Calculated properties

| Compound | Space group | Case | Method | Remark | Result | observed |
|---|---|---|---|---|---|---|
| Au1 Sb1 Sr2 | Fm-3m, cubic | - | PBEsol | without LO-TO splitting | maximum zone-center phonon frequency (no LO-TO splitting) 121 cm-1 | - |
| ordered BaSe0.25Te0.75 | Cmmm, orthorhombic | - | r2SCAN | - | lowest ω_opt(Γ) (< 0 if imaginary) 44.76 cm-1 | - |
| CaAl2Se4 | Cccm | - | PBEsol | - | static dielectric constant κ 12 | - |
| Al1 Cd2 N1 O2 | Cmc21, orthorhombic | - | MS1 | - | computed minimum vertical band gap 1.118 eV | - |
| Pb3 S5 Se1 Sn3 | Cm, monoclinic | - | r2SCAN+rVV10 | - | computed E_gap 0.5 eV | - |
| RbNaAg2Se2 | P-3m1 | - | r2SCAN | - | formation energy from the elements -0.8 eV/atom | - |
| N1 Sn2 Y4 | I4/mmm, tetragonal | - | PBEsol | without LO-TO splitting | maximum zone-center phonon frequency (no LO-TO splitting) 450 cm-1 | - |
| Pd1 Sr1 Zn1 | P-6m2, hexagonal | - | HSEsol | without LO-TO splitting | maximum zone-center phonon frequency (no LO-TO splitting) 189 cm-1 | - |
| Ba2 H7 Re1 | Cm, monoclinic | - | WC | - | average electron effective mass 0.80 m₀ | - |
| Ba2 S6 Sn1 Ti1 | R-3, rhombohedral | - | HSE06 | - | density ρ 4.464 g/cm³; mean NN distance 2.574 Å; lattice parameter a 7.030 Å; cell parameter along the c axis 16.52 Å; average distance between Sn and its 6 nearest neighbours 2.547 Å; average distance between Ti and its 6 nearest neighbours 2.431 Å | - |
| ZrGeO4 | Cmmm | -1.5% uniaxial strain along [100] | r2SCAN | - | volume 11 Å³ per atom | unstrained ZrGeO4 (I41/a): volume = 10.41 Å³/atom (diffraction) |
| Mo1 N1 Ti1 | Imma, orthorhombic | - | WC | - | computed E_gap 0.0 eV | - |